Simulation summary

compound; space group; case; functional; remark; electron affinity [eV]; experiment
In3PAsSb; Cm; (010) surface, 4.4 Å film; r2SCAN; -; 3.5; -
thenardite (Na2SO4); Fddd; (010) surface, 4.8 Å film; LDA; -; 2.1; -
ordered SnS0.5SeTe0.5; Pm; 2D slab, 2 layers; r²SCAN+rVV10; doubtful; 5.7; -
WSTe; R3m; 2D slab, 2 layers; PBE+D3(BJ); doubtful; 5.6; -
SnC; -; sheet; HSE06; -; 2.9; -
karrooite (MgTi2O5); -; (001) surface, 10.1 Å film; PBE; -; 3.9; -
tungstenite (WS2); P63/mmc; 2D slab, 1 layer; r²SCAN+rVV10; -; 3.9; WS2 (R3m): electron affinity 3.62 eV (film, 1 layer, inverse photoemission with UPS)
As2Te3; -; 2D slab; AM05; -; 4.0; -
anatase-type ZrO2; -; (001) surface, 16.2 Å film; PW91; -; 2.9; ZrO2 (phase not stated): electron affinity 2.5 eV
Al2PAs; R3m; (11-20) surface, 7.9 Å film; LDA; -; 4.5; -
PbTiCl3I3; P3; 2D slab, 1 layer; LDA; -; 5.2; -
ordered Zr0.5Ti0.5O2; P21/m; (010) surface, 3.6 Å film; PBEsol; -; 4.2; -
CdF2; -; (111) slab, about 10 Å thick; PBEsol; -; 5.3; -
Ga2NP; P3m1; (11-20) surface, 3.5 Å film; r2SCAN; -; 3.1; -
BiSbTe3; R3m; 2D slab, 3 layers; r²SCAN+rVV10; doubtful; 4.5; -
GaAl2N3; Imm2; (010) surface, 9.4 Å film; PBEsol; -; 3.5; -
ZrSSe; P-3m1; sheet, 2 layers; LDA; -; 5.5; -
ordered In0.5Ga0.5Sb; P3m1; (11-20) surface, 4.5 Å film; HSE06; -; 3.5; -
Cd2HgCl6; C2/m; 2D slab, 1 layer; HSE06@PBE; -; 4.4; -
zinc-blende AlAs; F-43m; (110) surface, 22.3 Å film; PBEsol+D3; -; 4.4; AlAs (F-43m): electron affinity 3.5 eV (300 K)
ordered In0.6Al0.4P0.4As0.6; R3m; (11-20) surface, 4.1 Å film; HSE06; -; 3.4; -
SnGe2Se3; Cm; (010) surface, 8.0 Å film; LDA; -; 4.3; -
In3TeSeS; Cm; 2D slab, 2 layers; r²SCAN+D4; -; 4.3; -
YGaSe3; P3m1; 2D slab, 1 layer; PBE+D3(BJ); doubtful; 6.5; -
Pb4SnSe5; I4/mmm; (110) surface, 9.1 Å film; PBEsol; -; 3.8; -
GeCrTe3; -; Fe on the Cr site (FeCr) in a sheet, 1 in 6; PBE; -; 4.6; -
wurtzite InN; P63mc; (11-20) surface, 7.1 Å film; PBEsol; -; 4.9; InN (P63mc): electron affinity 5.8 eV (approximate value)
InGaN2; P3m1; (11-20) surface, 6.7 Å film; PBEsol; -; 4.6; -
ordered Sn0.5Ge0.25Si0.25; R3m; (11-20) surface, 4.2 Å film, hydrogen-capped; LDA; -; 3.5; -
Sb2Te3; -; 2D slab; r2SCAN; -; 3.9; -
PbF2; -; (001) film, about 8 Å thick; LDA; -; 2.4; -
CaHfNP; R3m; (11-20) surface, 7.0 Å film; PBE; -; 2.9; -